AM05 run on SnSiGe2 [R3m], +3% biaxial strain in the (0001) plane, other dimensions held finished: DOS within ~0.2 eV of E_F = 0.060 states/eV per atom, strain energy = 20.19 meV/atom, mean in-plane stress (negative in compression) = 3.952 GPa
HSE06 run on Fe2Al3Ga [C2, no. 5], +1% biaxial strain in the (001) plane, other dimensions held finished: computed electronic band gap = 0.69 eV
GGA-PBEsol run on Zr2MnZn3 [R-3m, no. 166] finished: total magnetic moment per atom = 0.00 Bohr magnetons per atom
HSE06 run on Ca2PtPd [P4/mmm] finished: DOS within ~0.2 eV of E_F = 0.228 states/eV per atom, ⟨v_F⟩ = 8.303 10⁵ m/s, G_H = 26.39 GPa, polycrystalline Young's modulus (Hill) = 69.63 GPa, C11 = 102.7 GPa, C12 = 53.39 GPa
GW (G0W0@PBE) run on zincblende magnesium sulfide finished: computed electronic band gap = 5.14 eV
r²SCAN run on rock-salt strontium oxide [Fm-3m, no. 225], at 8 GPa (remark: doubtful) finished: direction-averaged hole mass m_h (harmonic mean) = 0.846 mₑ
GGA-PBEsol run on Cu2ZnSiS2Se2 [Fmm2, no. 42], -3% biaxial strain in the (001) plane finished: lowest ω_opt(Γ) (< 0 if imaginary) = 68.49 cm^-1
GGA-PBEsol run on strontium hafnate (SrHfO3) [C2/m, no. 12] finished: mean clamped-ion dielectric constant = 3.956, mean long-wavelength refractive index = 1.989
r²SCAN run on lithium gallium telluride (LiGaTe2) [I4/mcm, no. 140] finished: lowest ω_opt(Γ) (< 0 if imaginary) = -123.9 cm^-1
sX-LDA run on Ga2Si2O7 [C2/m], on the lattice of Al2Si2O7 finished: computed electronic band gap = 6.11 eV
SG4 run on BeZn3Te4 [I-42m, no. 121] finished: formation energy per atom = -0.34 eV per atom
CHGNet 0.3.0 (machine-learned potential) run on Cd5STe4 [R3m], -0.8% uniaxial strain along [1-100] (remark: without LO-TO splitting) finished: highest-frequency Γ mode without LO–TO splitting = 190 cm^-1
r²SCAN run on YRu2Cu2C [P4/mmm, no. 123], on the lattice of YRu2Zn2C finished: DOS within ~0.2 eV of E_F = 0.767 states/eV per atom, polarization-averaged intraband plasma energy = 3.408 eV, ω_p (basal plane) = 3.300 eV, Drude plasma energy ħω_p along the c axis = 3.616 eV, direction-averaged resistivity scaling figure of merit (ρ_0λ) = 13.32 10⁻¹⁶ Ω m², bulk resistivity × MFP, basal plane = 13.51 10⁻¹⁶ Ω m²
HSE06 run on V2Ru [P-3m1, no. 164], on the lattice of Ta2Ru finished: DOS within ~0.2 eV of E_F = 0.406 states/eV per atom
HSE06 run on Ba2Mg3In [R-3m, no. 166], on the lattice of Ba2Mg3Al finished: computed electronic band gap = 0.00 eV
GFN1-xTB (tight binding) run on ZrSi3C4 [R3m] finished: lowest ω_opt(Γ) (< 0 if imaginary) = 68.27 cm^-1
r²SCAN run on Sn2GeSi [C2, no. 5], +1.2% uniaxial strain along [100] finished: lowest ω_opt(Γ) (< 0 if imaginary) = 59.29 cm^-1
HSE03 run on Sc2Ni2Ge [Immm, no. 71] finished: computed electronic band gap = 0.00 eV
LDA run on MgB2SeS3 [Cm, no. 8], +2.25% biaxial strain in the (100) plane finished: computed min. direct gap = 1.924 eV
GGA-PBEsol run on CaZnSe2 [R-3m] finished: m_e* = 0.32 mₑ
PET-OMat-S (machine-learned potential) run on CuAl [Pm-3m, no. 221], +2.4% biaxial strain in the (001) plane finished: lowest ω_opt(Γ) (< 0 if imaginary) = 240.5 cm^-1
HSE06 run on InGa2P3 [I-4m2, no. 119], +1.5% biaxial strain in the (001) plane finished: computed electronic band gap = 1.95 eV
r²SCAN run on HfTi2O6 [Cm, no. 8] finished: direction-averaged hole mass m_h (harmonic mean) = 1.601 mₑ
HSE06+D3 run on AgBS2 [C2/c, no. 15], -3% biaxial strain in the (001) plane finished: computed min. direct gap = 2.953 eV, strain energy = 10.78 meV/atom, mean in-plane stress (negative in compression) = -2.916 GPa
GGA-PBEsol run on Ga2AsTe [R-3m, no. 166] finished: bulk elastic modulus = 70 GPa
HSE06+D3 run on TeS2 [R-3m] finished: atomic volume = 25.3 Å³/atom
PBEsol+D3(BJ) run on CuTl3P2Te2 [P-4m2, no. 115] (remark: doubtful: it includes the strain energy of another functional's geometry) finished: formation energy per atom = 0.15 eV per atom
LDA run on Pt2Al3 [P-3m1, no. 164] finished: formation energy per atom = -1.03 eV per atom [measured: formation enthalpy -475 kJ/mol (quoted from the de Boer and Pretorius compilations)]
HSE06 run on molybdenum dinitride (MoN2) [P63/mmc, no. 194], at 20 GPa finished: computed electronic band gap = 1.79 eV
r²SCAN run on ZrNb2Al [P4/mmm] finished: ρ_calc = 6.764 g cm⁻³, average nearest-neighbor distance = 2.752 Å, lattice parameter a = 3.493 Å, unit-cell parameter c = 6.116 Å, average Zr-site bond length (14 nearest neighbors) = 3.169 Å
AK13 run on CdHgSSe [P3m1] finished: m_e* = 0.13 mₑ
r²SCAN run on C38-type manganese aluminum germanide, -1% biaxial strain in the (110) plane finished: DOS within ~0.2 eV of E_F = 0.319 states/eV per atom, DOS spin polarization near E_F = 45.73 %, maximum local spin moment = 2.557 Bohr magnetons, strain energy = 2.809 meV/atom, mean in-plane stress (negative in compression) = -3.122 GPa [measured: unstrained MnAlGe (Cu2Sb type, P4/nmm): ordered moment 1.7 μB (for Mn, M(I) site)]